Computed values

At the r2SCAN level, Sr2SnTiO6 (space group Pmm2) shows a cell volume per atom of 13 Å³ per atom.
At the SevenNet-l3i5 (machine-learned potential) level, Co4GeSi (space group Pmc21) shows a cell volume per atom of 11 Å³ per atom.
At the LDA level, Al3P2As (space group P3m1) (+0.75% uniaxial strain along [0001]) shows a cell volume per atom of 21 Å³ per atom.
According to GFN1-xTB (tight binding), SnSi3C2Ge2 (space group Pm) (at 15 GPa) (remark: doubtful: it relaxed to a cell whose proportions differ from the given one's by over 8%) has a cell volume per atom of 14 Å³ per atom.
At the r²SCAN+rVV10 level, CdSnO2 (space group P4/nmm) (0.5 GPa) shows a cell volume per atom of 16 Å³ per atom.
In the lab, AlCu (C2/m) shows a volume of 14.03 Å³/atom (diffraction). According to PBE, AlCu (space group P3m1) has a cell volume per atom of 14 Å³ per atom.
In the lab, Li2GeO3 (Cmc21) shows a volume of 10.66 Å³/atom (diffraction). At the PBEsol level, Li2GeO3 (space group Cmc21) shows a cell volume per atom of 11 Å³ per atom.
When AlSb (F-43m) at ambient pressure is measured, the volume is 28.86 Å³/atom (diffraction). At the r2SCAN level, AlSb (1.5 GPa) shows a cell volume per atom of 29 Å³ per atom.
At the vdW-DF-cx level, InB2N3 (space group Fmm2) shows a cell volume per atom of 11 Å³ per atom.
In experiments on unstrained PtS2 (P-3m1), the volume is 18.26 Å³/atom (diffraction). According to GFN1-xTB (tight binding), PtS2 (space group P-3m1) (biaxial ε_∥ = +1%, (0001) plane) has a cell volume per atom of 16 Å³ per atom.
At the PBEsol level, SrPbTi2O6 (space group I-42m) (+1.5% biaxial strain in the (001) plane) shows a cell volume per atom of 12 Å³ per atom.
At the SevenNet-l3i5 (machine-learned potential) level, MgScGaO4 (space group R3m) (biaxial ε_∥ = +3%, (0001) plane) shows a cell volume per atom of 12 Å³ per atom.
At the r²SCAN+D3(BJ) level, Bi2OS2 (space group P4/nmm) shows a cell volume per atom of 22 Å³ per atom.
When BaGa2As2 (P21/c) is measured, the volume is 25.62 Å³/atom (200 K, diffraction). According to PBEsol, BaGa2As2 (space group P21/c) has a cell volume per atom of 25 Å³ per atom.
At the r2SCAN level, Na3NbS4 (space group P-43m) shows a cell volume per atom of 41 Å³ per atom.
At the PBE level, InAlSb2 (space group Pmn21) shows a cell volume per atom of 33 Å³ per atom.